Calculations on Ag2PSe4 (space group I-42m) with DFT-LDA yield a theoretical bandgap energy of 0.0 eV.
With r²SCAN+D3(BJ), we obtain for GaSe (space group C2/m) an average volume per atom of 25 Å³/atom. Experimentally, GaSe (P63/mmc) has a volume of 24.13 Å³/atom (diffraction).
Calculations on tetragonal InRu3Ta2 (space group P4/mmm, No. 123) with HSE06 hybrid DFT yield a wavenumber of the lowest-lying optical phonon at the Brillouin zone centre (negative if imaginary) of 86.85 cm-1.
With HSE06 hybrid DFT, we obtain for 2H-AlCuO2 a theoretical bandgap energy of 3.5 eV.
With HSE06 hybrid DFT, we obtain for MoSi2-type Ti2Pd (space group I4/mmm) (-1.5% uniaxial strain along [100]) a wavenumber of the lowest-lying optical phonon at the Brillouin zone centre (negative if imaginary) of 149.9 cm-1.
With DD-RSH-CAM, we obtain for tetragonal ordered In0.5Al0.5Sb (space group P-4m2, No. 115) (biaxially strained by +0.8% in the (001) plane) (remark: doubtful: the k-mesh, or the interpolation on it, may be too coarse) a theoretical smallest direct gap of 1.029 eV.
Calculations on Mg2PtAg (space group Fm-3m) with BLYP yield a theoretical bandgap energy of 0.0 eV.
With HSEsol, we obtain for hexagonal Al3PdIr2Zr3 (space group P-62m, No. 189) a theoretical bandgap energy of 0.0 eV.
With WC, we obtain for rock salt NaBr (shear strain of +3.38% between the [110] and [001] directions) a total energy per atom referenced to zero strain of 0.844 meV/atom and a shear stress of 0.303 GPa.
With DFT (PBEsol), we obtain for tetragonal Cd5ZnNi4Pd2 (space group I4/mmm, No. 139) a B0 of 141 GPa.
Calculations on NiAs-type ScTe (space group P6_3/mmc, No. 194) with PET-OMAD-S (machine-learned potential) yield an elastic tensor component C44 of 62.39 GPa, a Poisson's ratio νH in the Hill approximation of 0.319, a polycrystalline P-wave velocity of 4.103 km s⁻¹, a shear sound speed (polycrystalline) of 2.114 km s⁻¹ and a ΘD (elastic) of 242.5 K.
With r²SCAN+rVV10, we obtain for monoclinic CsHI2 (space group C2/c, No. 15) an enthalpy of formation of -1.1 eV atom⁻¹.
Calculations on tetragonal Rh2FeHf3 (space group P4/mmm, No. 123) with DFT-LDA (remark: doubtful) yield a total magnetic moment per atom of 0.1 Bohr magnetons per atom.
Calculations on monoclinic AgCuGeS2Te (space group Cm, No. 8) with r2SCAN meta-GGA yield a me* of 0.12 mₑ.
With DFT-LDA, we obtain for CsCl-type InPd (uniaxial strain ε = +0.8% along [110]) (remark: without LO-TO splitting) a top zone-centre optical mode of 152 cm-1.
Calculations on rhombohedral HfIn2ZnO6 (space group R3, No. 146) with MACE-MPA-0 (machine-learned potential) yield an enthalpy of formation of -2.2 eV atom⁻¹.
With DFT (PBEsol), we obtain for monoclinic TlNa2KBr2Cl2 (space group P2/m, No. 10) a B0 of 21 GPa.
With HISS, we obtain for rhombohedral Zn3Cd4S5Te2 (space group R3m, No. 160) (biaxially strained by -1% in the (0001) plane) a theoretical bandgap energy of 0.7 eV.
Calculations on Al4SnSiTe2 (space group I-4) with r2SCAN meta-GGA (remark: doubtful) yield a me* of 0.36 mₑ.
Calculations on rhombohedral ordered CdS0.5Se0.5 (space group R3m, No. 160) (biaxially strained by -1.5% in the (0001) plane) with HSEsol yield a theoretical bandgap energy of 1.5 eV.
With optB88-vdW, we obtain for tetragonal ordered HfZn0.5Cd0.5 (space group P4/mmm, No. 123) (remark: doubtful: the average over energy may be far from the value at the Fermi level itself, and can even change the other way) a N(E) within ~0.2 eV of EF of 0.919 states/eV per atom.
With r²SCAN+D3(BJ)+SOC, we obtain for rhombohedral In3As2 (space group R-3m, No. 166) (using the Sc3As2 cell parameters) a theoretical bandgap energy of 0.0 eV.
With BEEF-vdW, we obtain for cubic AgPt (space group Pm-3m, No. 221) (remark: without LO-TO splitting) a top zone-centre optical mode of 160 cm-1.
With r²SCAN+rVV10, we obtain for trigonal Sn2TiVC4 (space group P3m1, No. 156) a theoretical bandgap energy of 0.0 eV.